Computed values

Crystal	Symmetry	System	Method	Remark	Result	observed
ilmenite-type SnMgO3	-	-	LDA	-	calculated smallest direct gap 3.095 eV	-
SiC	P-6m2	-	PBEsol	-	single-crystal elastic constant C33 534.5 GPa; single-crystal elastic constant C44 103.5 GPa; Poisson's ratio from the Hill-averaged bulk and shear moduli 0.186; polycrystalline longitudinal sound velocity 11.60 km s⁻¹; shear sound speed (polycrystalline) 7.207 km s⁻¹; elastic-constant Debye temperature TD 1067 K	SiC (phase not stated): Poisson's ratio 0.17 (dense ceramic), longitudinal speed of sound 11.6 km/s, transverse speed of sound 7750 m/s (ceramic, ultrasonic pulse-echo), Debye temperature 1200 K (298 K)
MoW3Se6Te2	-	sheet	r2SCAN	doubtful	VBM depth below vacuum 4.93 eV	-
InGaMgO4	R3m	-3% biaxial strain in the (0001) plane	PBEsol	-	εs 9.7	-
Cd4SSeTe2	P3m1, No. 156	under uniaxial strain of +2% in the [0001] direction	Stillinger-Weber (force field)	-	cell volume per atom 30.2 Å³/atom	-
SnPdNiAu	P3m1, No. 156	under biaxial strain of +2.4% in the (11-20) plane	PBE+SOC	-	density of states N(E) averaged over approximately EF ± 0.2 eV 0.513 states/eV per atom; avg. Fermi velocity vF 4.450 10⁵ m/s	-
AlYN2	R3m, No. 160	-	PBEsol	-	εs 12.4	-
V2Pb2Te5	P-3m1, No. 164	-	rSCAN	doubtful: it includes the strain energy of another functional's geometry	enthalpy of formation -0.38 eV atom⁻¹	-
GaCuMg4O6	P2/m, No. 10	under an applied pressure of 2 GPa	PBEsol	-	cell volume per atom 9.5 Å³/atom	-
SnGeSb4Te8	C2/m, No. 12	-	rev-vdW-DF2	-	shortest Sb–neighbor distance in the first coordination shell 3.016 Å; longest Sb–neighbour distance in the first coordination sphere 3.239 Å	-
TiWO4	P2_1/c, No. 14	under uniaxial strain of -2% in the [100] direction	PBE	-	a-axis length 5.494 Å; length of lattice vector b 4.862 Å; lattice parameter c 5.591 Å; density ρ 7.384 g cm⁻³; avg. NN distance rNN 1.986 Å; shortest Ti–neighbor distance in the first coordination shell 2.007 Å	-
PtLi2F6	P4_2/mnm, No. 136	under biaxial strain of +3% in the (001) plane	PBEsol	-	a-axis length 4.775 Å; lattice parameter c 9.017 Å; density ρ 5.217 g cm⁻³; avg. NN distance rNN 1.973 Å; shortest Pt–neighbor distance in the first coordination shell 1.952 Å; longest Pt–neighbour distance in the first coordination sphere 1.959 Å	unstrained PtLi2F6 (Na2SnF6 type, P21/c): density 5.41 g/cm³ (X-ray); unstrained PtLi2F6 (trirutile, P42/mnm): a = 4.65, c = 9.14 Å
TiV2	Fd-3m	-	r2SCAN	-	cell volume per atom 14.9 Å³/atom	-
Ti4NbZr3Si8	Pmm2, No. 25	under biaxial strain of +2.4% in the (010) plane	optB88-vdW	-	calculated band gap 0.00 eV	-
sillimanite (Al2SiO5)	-	under uniaxial strain of +1% in the [001] direction	PBEsol	-	longest Si–neighbour distance in the first coordination sphere 1.656 Å; avg. transverse strain εT -0.260 %	-
Sn2GeSeTe2	P-3m1	-0.8% biaxial strain in the (0001) plane	PBEsol	-	cell volume per atom 27.4 Å³/atom	-
ZrNBr	-	sheet, +1% biaxial strain in its plane	r2SCAN+rVV10	-	VBM depth below vacuum 6.70 eV	-
Ti2SrBaO6	R3m, No. 160	under biaxial strain of -1% in the (0001) plane	PBE	-	calculated smallest direct gap 2.358 eV	Ti2SrBaO6 (alloy, Pm-3m): smallest direct gap 3.96 eV (film, optical transmittance)
Ga4SeS3	P3m1	+2.4% uniaxial strain along [1-100]	PET-OMat-S+D3(BJ) (machine-learned potential)	-	cell volume per atom 22.5 Å³/atom	-
ordered W0.25Mo0.75N	P2/m, No. 10	under uniaxial strain of +1% in the [010] direction	PBE	-	longest W–neighbour distance in the first coordination sphere 2.175 Å; avg. transverse strain εT -0.240 %	-
Ag3Sb	P63/mmc	-	HSE06	-	calculated band gap 0.00 eV	Ag3Sb (phase not stated): band gap 0 eV (metallic, no gap)
Cd4GeSiO8	P3m1, No. 156	-	PBEsol	-	cell volume per atom 13.5 Å³/atom	-
SnCuO2	P4/nmm, No. 129	-	LDA	-	density of states N(E) averaged over approximately EF ± 0.2 eV 0.360 states/eV per atom	-
TaY2NO8	Cm, No. 8	-	LDA	-	calculated band gap 0.44 eV	-